According to HSE06, rhombohedral ordered In0.8Ga0.2N [R-3m, no. 166] has a computed E_g^dir of 1.416 eV, a polycrystalline shear modulus in the Voigt-Reuss-Hill approximation of 100.2 GPa, a polycrystalline Young's modulus (Hill) of 257.6 GPa, a single-crystal elastic constant C11 of 343.9 GPa, a single-crystal elastic constant C12 of 153.6 GPa and a single-crystal elastic constant C13 of 99.84 GPa. Experimentally, In0.8Ga0.2N (alloy, P63mc) has a band gap of 0.98 eV (film, 10 K, photoluminescence).

At the r2SCAN+D3(BJ) level, monoclinic ThMgI2Br4 [C2/m, no. 12] shows a ρ of 4.551 g cm⁻³, a mean NN distance of 2.779 angstrom, a lattice parameter a of 7.176 angstrom, a cell length b of 11.87 angstrom, a c lattice constant of 7.112 angstrom and an interaxial angle β in the conventional cell of 91.36 degrees.

According to AM05, orthorhombic In3Zn3Co3ZrHf2 [Imm2, no. 44] (remark: doubtful: it includes the strain energy of another functional's geometry) has a mixing energy relative to ZrCoZnIn and HfCoZnIn in the F-43m structure of -0.477 meV per atom.

At the r2SCAN level, monoclinic ZnMg2C3N6 [C2/m, no. 12] shows a mean atomic volume of 10.8 A^3/atom.

According to HSE06, orthorhombic CuPtLa2 [Amm2, no. 38] (under biaxial strain of -3.6% in the (100) plane) has a lowest optical phonon frequency at Γ (imaginary shown as negative) of 66.77 cm^-1.

At the PBEsol level, tetragonal ordered TaMoGe0.5Si0.5 [P4mm, no. 99] shows a formation enthalpy of -0.28 eV atom⁻¹.

At the r2SCAN level, rhombohedral IrKS2 [R-3m, no. 166] shows a static dielectric constant κ of 9.6.

According to r2SCAN, cubic Au3Cr [Pm-3m, no. 221] has a magnetic moment of 1.16 μ_B/atom.

According to PBEsol, rhombohedral Ag3Ni2 [R-3m, no. 166] has a bulk modulus K of 151 GPa.

At the N12 level, CuAlI4 [I-4] (remark: doubtful: it relaxed to a cell whose proportions differ from the given one's by over 8%) shows a directionally averaged hole effective mass (harmonic mean) of 2.033 m₀.

At the PBEsol level, cubic CsPbF3 [Pm-3m] shows a highest zone-center phonon frequency of the computed cell of 422.4 cm^-1.

At the MS-B86bl level, tetragonal AlNi7 [I4/mmm, no. 139] ((100)-plane biaxial strain: +1.5%, cell clamped out of plane) shows a magnetic moment of 0.46 μ_B/atom.

At the PBEsol level, W4Rh [R-3m] shows an electrical resistivity at 300 K of 46.8 μΩ·cm.

At the PET-OMAD-S+D3(BJ) (machine-learned potential) level, paraguanajuatite (bismuth selenide) ([11-20] axis strained uniaxially by +2.4%) shows a ΔE vs. the undeformed cell of 1.982 meV per atom and a σ_uniaxial (tensile > 0) of 0.964 GPa.

At the PBEsol level, HfCuAl2 [P4/mmm] shows an electronic DOS in a window of about ±0.2 eV centered on the Fermi energy of 0.361 states/eV per atom, a ⟨v_F⟩ of 6.140 10⁵ m/s, a polycrystalline shear modulus in the Voigt-Reuss-Hill approximation of 79.47 GPa, a polycrystalline Young's modulus (Hill) of 196.5 GPa, a single-crystal elastic constant C11 of 208.4 GPa and a single-crystal elastic constant C12 of 86.81 GPa.

At the optB86b-vdW level, Hf3SSe2Te3 [P3m1] (-4.5% biaxial strain in the (0001) plane, other dimensions held) shows an electronic DOS in a window of about ±0.2 eV centered on the Fermi energy of 0.276 states/eV per atom.

At the r2SCAN level, orthorhombic Ba5Sb4 [Cmce, no. 64] shows a mean atomic volume of 41.6 A^3/atom.

At the PBEsol level, monoclinic Ge3Pb3C2 [Cm, no. 8] (remark: without LO-TO splitting) shows a highest optical phonon frequency at Γ of 616 cm^-1.

According to MS0, tetragonal ordered Co2Ge0.5Si0.5 [P4/mmm, no. 123] (in the Pt4GeSi lattice) has an electronic DOS in a window of about ±0.2 eV centered on the Fermi energy of 0.537 states/eV per atom, a spin polarization P close to the Fermi level of 19.23 % and a highest spin moment of any atom of 1.428 μB.

According to HSE06, rhombohedral ordered Ga0.8Al0.2P0.4As0.6 [R3m, no. 160] (under biaxial strain of +1.5% in the (0001) plane) has a computed band-gap energy of 1.69 eV.

According to PBEsol, tetragonal InSr2BaO [P4/mmm, no. 123] (remark: without LO-TO splitting) has a highest optical phonon frequency at Γ of 205 cm^-1.

According to PET-MAD-S 1.6 (machine-learned potential), orthorhombic Nb2HfC2 [Immm, no. 71] has a formation enthalpy of -0.79 eV atom⁻¹.

At the r2SCAN+rVV10 level, monoclinic CuSn2O2Cl2 [C2/m, no. 12] (remark: without LO-TO splitting) shows a highest optical phonon frequency at Γ of 524 cm^-1.

According to TASK, K2NiF4-type dicalcium silicate [I4/mmm, no. 139] (+4.5% shear deformation between [001] and [100]) has a computed band-gap energy of 5.97 eV.